DFT results

## NaLiTa$_{2}$O$_{4}$ (space group P-3m1), under biaxial strain of +1.6% in the (0001) plane, other dimensions fixed
PBEsol results
energy difference ΔE with respect to the unstrained lattice: 8.801 meV atom⁻¹
avg. in-plane stress (+ = tension): 8.353 GPa

## Pb$_{2}$Sn$_{2}$S$_{3}$Se (space group Pm)
PBEsol results
a: 7.192 angstrom
b-axis lattice constant: 4.151 angstrom
lattice constant c: 7.202 angstrom
mass density: 6.777 g/cm3
average nearest-neighbour interatomic distance: 2.870 angstrom
β (conventional cell): 109.5 degrees

## LaAuIn (space group P-62m), on the lattice of GdAuIn
WC results
density of states within about 0.2 eV of the Fermi energy: 0.408 states/eV per atom

## GaSbP2 (space group P3m1)
LDA results
mass density: 4.530 g/cm3
average nearest-neighbour interatomic distance: 2.430 angstrom
a: 3.778 angstrom
lattice constant c: 15.03 angstrom
mean Sb-site bond distance (CN = 4): 2.687 angstrom

## stishovite (silicon(IV) oxide)
LDA results
compression modulus: 313 GPa
experiment: bulk modulus 294 GPa (polycrystal, synchrotron X-ray P-V-T)

## simple cubic elemental tin
PBEsol results
remark: doubtful
average Fermi velocity: 13.42 10⁵ m/s

## Bh CoPt (space group P-6m2)
LAK results
density of states within about 0.2 eV of the Fermi energy: 0.805 states/eV per atom
average Fermi velocity: 4.384 10⁵ m/s
DOS spin polarization near E$_{F}$: -67.72 %
maximum site-projected spin moment: 2.147 μ_B
experiment: CoPt (P4/mmm): ordered moment 1.7 μB (for Co, on a powder)

## CsCrSn3O8 (space group Cm)
PBE+U results
a: 14.97 angstrom
b-axis lattice constant: 3.237 angstrom
lattice constant c: 10.62 angstrom
β (conventional cell): 134.5 degrees

## cinnabar-phase mercury(II) selenide (space group P3$_{1}$21)
PBEsol results
mass density: 10.06 g/cm3
average nearest-neighbour interatomic distance: 2.777 angstrom
a: 4.026 angstrom
lattice constant c: 9.862 angstrom
mean Se-site bond distance (CN = 6): 2.849 angstrom
experiment: HgSe (F-43m): density 8.26 g/cm³ (298 K)

## Zn$_{2}$GaAl$_{3}$O$_{8}$ (space group Cm), uniaxial strain ∥ [001]: -2%
HSE06@PBE results
theoretical smallest valence-to-conduction band gap at the same k-point: 4.035 eV

## In3GaAl2N6 (space group P3m1), -1.2% biaxial strain in the (11-20) plane
PBEsol results
volume per atom: 12.9 Å³ per atom

## luzonite-type InGa$_{3}$As$_{4}$, +1.2% (001) biaxial strain
PET-OMAD-S+D3(BJ) (machine-learned potential) results
energy difference ΔE with respect to the unstrained lattice: 1.815 meV atom⁻¹
avg. in-plane stress (+ = tension): 1.025 GPa

## NbTa$_{3}$Si$_{4}$ (space group Pmm2)
optB88-vdW results
density of states within about 0.2 eV of the Fermi energy: 0.373 states/eV per atom

## In$_{2}$Ga$_{2}$SSe$_{3}$ (space group P3m1), -1% (0001) biaxial strain
MACE-MPA-0+D3(BJ) (machine-learned potential) results
volume per atom: 26.3 Å³ per atom

## ScFeBC (space group P4mm)
r2SCAN results
density of states within about 0.2 eV of the Fermi energy: 0.440 states/eV per atom
DOS spin polarization near E$_{F}$: -40.53 %
maximum site-projected spin moment: 1.842 μ_B

## SnGe$_{3}$Se$_{4}$ (space group Pm), -3% (001) biaxial strain
rev-vdW-DF2 results
volume per atom: 23.4 Å³ per atom